crystal; symmetry; system; functional; remark; result; experiment
RbBiGeS4; P21/c; on the r2SCAN+rVV10 structure; G0W0@r2SCAN, plus r2SCAN's shift by spin-orbit coupling; -; theoretical band gap 2.59 eV; RbBiGeS4 (monoclinic): band gap 2.23 eV
3R-LaCuO2; -; -; HSEsol; -; theoretical band gap 3.85 eV; -
CoF2; P42/mnm; -; PBE+U; -; "isotropic shear modulus 29.0 GPa; isotropic Young's modulus 79.2 GPa; isotropic Poisson's ratio 0.365; elastic constant C11 106 GPa; elastic constant C12 93.9 GPa; elastic constant C13 77.6 GPa"; shear modulus 37.71 GPa (rutile, 298 K, Hill average from single-crystal elastic constants, ultrasonic pulse), Poisson's ratio 0.347 (rutile, 298 K, Hill average from single-crystal elastic constants, ultrasonic pulse)
Na2In2GeS6; Cc; -; DFT (PBEsol); -; volume 25.3 Å³/atom; volume 25.07 Å³/atom (293 K, diffraction)
RbPb2Br5; I4/mcm; -; BLYP; -; formation energy -1.20 eV/atom; -
Pd2TiIn; Fm-3m; -; r2SCAN0; -; lattice constant a 6.396 Å; a = 6.365 Å
C15 ZrCo2; -; -; DFT (r2SCAN); -; lattice constant a 6.946 Å; a = 6.9 Å (C15)
HgCl2; Pnma; -; RPBE; it relaxed far from the starting structure; formation energy -0.61 eV/atom; formation enthalpy -230.1 kJ/mol, or -0.7949 eV/atom (298.15 K)
CsCl-type CsAu; Pm-3m; -; MS2; -; lattice constant a 4.254 Å; a = 4.263 Å (X-ray diffraction)
Cs2CuNbSe4; Fddd; -; vdW-DF2; -; formation energy -1.10 eV/atom; -
cubic perovskite CsCaCl3; -; -; PBE0; -; theoretical band gap 7.43 eV; -
hexagonal P4O10; R3c; -; B3LYP; -; formation energy -2.03 eV/atom; formation enthalpy -2984 kJ/mol (hexagonal, 298.15 K, relative to white P)
cotunnite-type BaH2; -; -; DFT (r2SCAN); -; volume 18.5 Å³/atom; volume 18.54 Å³/atom (diffraction)
FeSi-type OsSi; P213; on the r2SCAN structure; LC-ωPBE; -; theoretical band gap 5.70 eV; band gap 0.34 eV (cubic FeSi type, 300 K)
monoclinic NiP2; -; -; r2SCAN-L; -; theoretical band gap 0.47 eV; optical gap 0.73 eV (300 K, direct)
LaOs4Sb12; Im-3; -; vdW-DF2; -; formation energy -0.05 eV/atom; -
CuP2; P21/c; -; B3LYP; -; theoretical band gap 2.03 eV; band gap 1.51 eV (optical absorption edge at room temperature)
Fe2Mo3O8; P63mc; -; DFT (PBEsol); -; "lattice constant a 5.751 Å; lattice constant c 9.789 Å"; a = 5.781, c = 10.06 Å (kamiokite)
LaPO4; P21/c; -; revPBE+D3; -; theoretical band gap 4.68 eV; optical gap 8.0 eV (host exciton creation energy near 10 K)
SbSeI; Pnma; -; optB86b-vdW; -; "lattice constant a 8.725 Å; lattice constant b 4.138 Å; lattice constant c 10.532 Å"; a = 8.708, b = 4.131, c = 10.422 Å (on the paper's own axes)
CaMg2; P63/mmc; -; vdW-DF-cx; -; volume 28.0 Å³/atom; volume 28.74 Å³/atom (293 K, diffraction)
BaCuTeF; P4/nmm; -; PBE0; -; "lattice constant a 4.427 Å; lattice constant c 9.485 Å"; a = 4.43, c = 9.371 Å (cell quoted from ICSD entry 245624)
CaMn2O4; Pbcm; -; r2SCAN0; -; theoretical least direct gap 4.87 eV; -
cubic NiO; -; -; PBEsol+U; on the crystal relaxed again in that; electronic permittivity 5.35; electronic permittivity 5.7 (298 K)
FeOCl; Pmmn; -; PBE+D3; D3 may have made this false; formation energy -1.09 eV/atom; formation enthalpy -97.65 kcal/mol (298 K)
Th3P4-type La3Te4; -; -; DFT (LDA); -; "longitudinal speed of sound 3.80 km/s; transverse speed of sound 2.08 km/s; Debye temperature 221 K"; Debye temperature 205 K (calorimetric, low-temperature heat capacity)
wurtzite-stannite Cu2CdGeS4; Pmn21; -; DFT (PBEsol); -; "lattice constant a 7.634 Å; lattice constant b 6.493 Å; lattice constant c 6.245 Å"; a = 7.702, b = 6.549, c = 6.293 Å (orthorhombic wurtzite-like, diffraction, on the paper's own axes)
EuCdGeS4; Ama2; -; revPBE; -; "lattice constant a 10.506 Å; lattice constant b 10.417 Å; lattice constant c 6.559 Å"; -
trirutile MgTa2O6; -; -; PBE+D3; of the electrons alone, at long wavelengths; "refractive index 2.25; birefringence 0.104"; refractive index 2.07 (in the basal plane, direct focusing in a polarizing microscope)
1T-TiS2; P-3m1; -; PBE0; -; volume 22.0 Å³/atom; volume 18.96 Å³/atom (diffraction)
UB4; P4/mbm; -; HSE06+D3; -; formation energy -0.62 eV/atom; formation enthalpy -245.7 kJ/mol (298 K)
scheelite LiYF4; -; -; DFT (r2SCAN); -; bulk modulus 91 GPa; bulk modulus 81 GPa